Calculated properties

Task: estimate the EAM (force field) result for CoPt2Ni (space group Cm).
Answer: atomic volume 13 A^3/atom

Task: estimate the PBEsol result for InAg7O4 (space group C2/m, No. 12).
Answer: atomic volume 18 A^3/atom

Q: What does PBEsol give for LiMoSO (space group R3m)?
A: The atomic volume is 12 A^3/atom.

Experimentally, LaN (Fm-3m) has a volume of 18.62 Å³/atom (diffraction).
Task: estimate the PET-OMat-S (machine-learned potential) result for rock-salt LaN (space group Fm-3m, No. 225).
Answer: atomic volume 19 A^3/atom

Task: estimate the PBE result for Mn3Co (space group P4/mmm, No. 123) (remark: doubtful).
Answer: atomic volume 12 A^3/atom

Q: What does PBEsol give for WHf2SiO8 (space group P3m1, No. 156) (8 GPa)?
A: The atomic volume is 24 A^3/atom.

Task: estimate the Tersoff (force field) result for Ge2Si (space group P3m1, No. 156) (uniaxial strain ε = +1.5% along [11-20]).
Answer: atomic volume 22 A^3/atom

Q: What does MACE-MPA-0 (machine-learned potential) give for In2Ga2AsSb3 (space group R3m)?
A: The atomic volume is 31 A^3/atom.

Q: What does MACE-MPA-0 (machine-learned potential) give for CeRuPO (space group P4/nmm, No. 129) (5 GPa)?
A: The atomic volume is 15 A^3/atom.

Q: What does PBE give for In3AlO6 (space group R3, No. 146)?
A: The atomic volume is 12 A^3/atom.

Task: estimate the MACE-MPA-0 (machine-learned potential) result for In4AlP5 (space group Imm2, No. 44) (2 GPa).
Answer: atomic volume 25 A^3/atom

Q: What does RPBE give for BaSnO2S (space group P4/mmm, No. 123)?
A: The atomic volume is 20 A^3/atom.